Computed values

optB86b-vdW gives Cd2MnCl6 (P-31m) a net moment of 0.56 μB per atom.
DFT-PBEsol gives Mn₂CoIn (F-43m) (-0.5% biaxial strain in the (111) plane) (remark: not the ground state) a net moment of 1.90 μB per atom. As measured, unstrained Mn2CoIn (F-43m) has a saturation moment per atom of 0.475 μB (polycrystal, 5 K, SQUID).
HISS predicts that CaFeOS (P21) (+1.2% biaxial strain in the (100) plane) has a net moment of 0.00 μB per atom.
vdW-DF2 gives PtNi₃ (R-3m) (+3% shear strain between [1-100] and [0001]) a net moment of 0.56 μB per atom. As measured, unstrained Ni0.75Pt0.25 (alloy) has a saturation moment per atom of 0.44 μB.